Simulation summary

[evGW0] dicesium disulfide [Immm]: calculated band gap Eg = 4.05 eV
[HSE06+D3] Pb5S2Br6 [C2/m]: calculated band gap Eg = 2.37 eV
[DFT-r2SCAN] TiRu2Os3Al4 [P4/mmm]: calculated band gap Eg = 0.00 eV
[r2SCAN+rVV10] KScS2 [P63/mmc]: calculated band gap Eg = 2.11 eV
[DFT-HSE06] sodium germanate [Cmc21]: calculated band gap Eg = 4.92 eV
[DFT-r2SCAN] SrCdSbAs [Pnma]: calculated band gap Eg = 0.00 eV
[DFT-PBE] Ta4NbB4 [Immm]: calculated band gap Eg = 0.00 eV
[PBE+U] LiCrVO3 [C2]: calculated band gap Eg = 1.46 eV
[r2SCAN+rVV10] CsNa2TaSe4 [I-42m]: calculated band gap Eg = 2.37 eV
[DFT-HSE06] SeOBr2 [P21]: calculated band gap Eg = 2.86 eV
[DFT-HSE06] LiCl·H2O [Pmm2]: calculated band gap Eg = 6.19 eV
[DFT-HSE06] Pb2PdF6 [Cmce]: calculated band gap Eg = 3.57 eV
[r2SCAN+rVV10] GdZnI5 [P4/n]: calculated band gap Eg = 2.22 eV
[DFT-r2SCAN] Mn3Fe5Co8 [R-3m]: calculated band gap Eg = 0.00 eV
[r2SCAN+rVV10] BiAl4Se5 [Pmm2]: calculated band gap Eg = 1.11 eV
[DFT-HSE06] GeSi2O6 [I-42d]: calculated band gap Eg = 7.07 eV
[r2SCAN+rVV10] KNaBiAs [P21/c]: calculated band gap Eg = 0.00 eV
[DFT-HSE06] Ag2TiSe3 [Cmc21]: calculated band gap Eg = 1.08 eV
[r2SCAN+rVV10] cobalt(II) iodide [I-42d]: calculated band gap Eg = 1.48 eV
[G0W0 with spin-orbit coupling] La4O4Se3 [C2/m]: calculated band gap Eg = 2.11 eV [observed: La4O4Se3 (Amm2): band gap 1.9 eV (powder, diffuse reflectance)]
[r2SCAN+rVV10] SrCaN [R3m]: calculated band gap Eg = 0.00 eV
[r2SCAN+rVV10] V2O(PO4) [P-1]: calculated band gap Eg = 0.49 eV [observed: V2O(PO4) (C2/c): band gap 0.48 eV (thermal activation of resistivity)]
[DFT-HSE06] TlCuAu2S2 [Cmce]: calculated band gap Eg = 2.22 eV
[DFT-HSE06] SiTe2 [P42/nmc]: calculated band gap Eg = 0.70 eV
[DFT-r2SCAN] Ce2ZrO6 [P21/m]: calculated band gap Eg = 2.13 eV
[DFT-r2SCAN] SrHgHf2O6 [R32]: calculated band gap Eg = 2.21 eV
[DFT-PBE] Ge5As2S5 [P3m1]: calculated band gap Eg = 0.13 eV
[r2SCAN+U] Na2Fe(CO3)2 [P-1]: calculated band gap Eg = 3.29 eV
[DFT-HSE06] Zn3SiSb2Te2 [P-4m2]: calculated band gap Eg = 0.78 eV
[DD-r2SCANH with spin-orbit coupling] BiThO3F [P4/nmm]: calculated band gap Eg = 4.45 eV
[DFT-r2SCAN] MnNiRhSn [F-43m]: calculated band gap Eg = 0.00 eV
[DFT-HSE06] KTaI6 [F-43m]: calculated band gap Eg = 1.67 eV